First-principles data

formula	symmetry	case	method	remark	result	observed
K2SbScTe4	P2/m, no. 10	point defect Vac_Sb^0, supercell of 32 atoms	HSE06	-	calculated maximum gap around the Fermi energy 1.675 eV	-
CaN4SrTi2	P4mm, no. 99	point defect Vac_Ti^0 (site 1 of 2), supercell of 32 atoms	HSE06	-	calculated maximum gap around the Fermi energy 1.277 eV; calculated ε(lowest unoccupied) − ε(highest occupied) 0.000 eV; maximum spin magnetic moment on a single atom 0.697 μ_B	-
BiGa4S8Sb3	R-3m, no. 166	-	PET-OMat-S (machine-learned potential)	-	Θ_D (elastic) 239.0 K	-
Br3K	P-1, no. 2	-	r2SCAN	-	average volume per atom 38 Å^3/atom	-
MgSrZn	P4/nmm, no. 129	-	r²SCAN+rVV10+SOC	-	density of electronic states g(E) within roughly 0.2 eV on either side of the Fermi level 0.646 states/eV per atom	-
At4Au2Zn (101)	I-42m, no. 121	d_slab = 5.7 Å	PBEsol	-	CBM depth below vacuum 3.0 eV	-
Cr3Hf	C2/m, no. 12	point defect Sc_Hf (16-fold site), substitution level 1/9	r2SCAN	-	density of electronic states g(E) within roughly 0.4 eV on either side of the Fermi level 0.746 states/eV per atom	-
MgO3Sn2	Pmmn, no. 59	point defect Vac_Mg^0, 24-atom simulation cell, with respect to the elemental phases	HSE06+D3(BJ)	doubtful: it includes the strain energy of another functional's geometry	energy of formation 5.3 eV	-
Au6In5Bi	R32	-	HSE06	doubtful	excess enthalpy over a mechanical mixture of P63/mmc AuBi and P63/mmc AuIn -4.372 meV/atom	-
Mo3S4Se4W	Pm, no. 6	-	HSE06+D3	-	energy at which optical absorption first reaches 10 per micrometre 2.319 eV; R(589 nm) 35.90 %; index of refraction n for 589 nm light 3.989; imaginary part of the refractive index at 589 nm 0.041; index of refraction n for 193 nm light 2.591; imaginary part of the refractive index at 193 nm 2.288	-
GeO8Si3	P-4, no. 81	-	PBEsol	-	average volume per atom 15 Å^3/atom	-
Ge2Ru3V2 (11-20)	R3m, no. 160	d_slab = 8.3 Å	HISS	doubtful	CBM depth below vacuum 4.3 eV	-
BaGaNiPd	R3m, no. 160	-	MACE-MPA-0 (machine-learned potential)	-	lowest zone-center optical phonon frequency (negative if imaginary) 40.43 1/cm	-
MgRh2Si	Cmcm	(001) surface, 14.0 Å film	WC	-	density of electronic states g(E) within roughly 0.2 eV on either side of the Fermi level 0.498 states/eV per atom	-
Mn2Fe3Ni5	P2/m	neutral Fe vacancy (next to 3 Fe, 1 Mn and 8 Ni), 30-atom cell	PBEsol	doubtful	spin polarization near the Fermi level -17.19 %; net spin magnetization integrated over the cell 26.72 μ_B; maximum spin magnetic moment on a single atom 2.691 μ_B	-
Ag4AuSn	-	film, in (010) orientation,, thickness: approx. 9 Å, indexing: ordered cell, substitution: Sb for outermost Sn	r2SCAN	-	calculated band gap E_g 0.0 eV	-
TiMo4S8Se2	-	sheet	PBEsol	doubtful	ionization potential 5.8 eV	-
ZrTiNi2Ge2	R3m	(11-20) surface, 4.0 Å film	HSE06	-	calculated band gap E_g 0.7 eV	-
α-O5V2 (100)	-	d_slab = 5.3 Å	HSEsol	-	calculated band gap E_g 4.0 eV	bulk O5V2 (Pmmn): band gap = 2.3 eV
Al2CoS4	I41/amd, no. 141	point defect Hg_Al, substitution level 1/8	PET-OMat-S (machine-learned potential)	not the ground state	substitutional energy 3.5 eV	-
Sr2SbBr	I41/amd	(101) surface, 5.8 Å film	LDA	-	surface energy γ 0.5 J/m^2	-
AsSe3Sn	R3m, no. 160	two-dimensional crystal, 1 layer thick	HSE06+D3(BJ)	doubtful: it includes the strain energy of another functional's geometry	formation energy from the elements -0.1 eV per atom	-
AuBrTe2	P1, no. 1	-	rVV10	-	average volume per atom 31 Å^3/atom	-
CuKSe	P63/mmc, no. 194	point defect Cu_Se^0, supercell of 24 atoms	HSE06	-	calculated maximum gap around the Fermi energy 0.594 eV; calculated ε(lowest unoccupied) − ε(highest occupied) 0.000 eV	-
GeTe2	I-42d	(110) surface, 20.5 Å film	LDA	doubtful: it includes the strain energy of another functional's geometry	surface energy γ 0.4 J/m^2	-
CrMnO8Sb2	Cmmm, no. 65	point defect Mn_Sb^0, supercell of 24 atoms	r2SCAN	not the ground state	net spin magnetization integrated over the cell 16 μ_B; maximum spin magnetic moment on a single atom 3.218 μ_B	-
As4Ca3Zn2 (010)	C2/m, no. 12	d_slab = 6.2 Å	r²SCAN+SOC	-	ionization potential 3.5 eV	-
MnO6SnY2	R3, no. 146	point defect Vac_O^0 (site 2 of 2), supercell of 40 atoms	optB88-vdW	-	calculated maximum gap around the Fermi energy 0.905 eV; calculated ε(lowest unoccupied) − ε(highest occupied) 0.905 eV	-
BaNb7O9	P4/mmm	-	BEEF-vdW	-	density of electronic states g(E) within roughly 0.4 eV on either side of the Fermi level 0.290 states/eV per atom	-
Ba3Fe3Si2NbO14	P321	-	HSE06	not the ground state	calculated maximum gap around the Fermi energy 3.646 eV; calculated ε(lowest unoccupied) − ε(highest occupied) 3.646 eV; maximum spin magnetic moment on a single atom 3.995 μ_B	ordered moment = 4.04 μB (for Fe, 1.5 K, neutron powder diffraction)
AgRh2Zn3 (101)	P4/mmm, no. 123	d_slab = 11.5 Å	HISS	-	workfunction 3.9 eV	-
AsLaTe	Pnma, no. 62	-	PBEsol	-	formation energy from the elements -1.3 eV per atom	-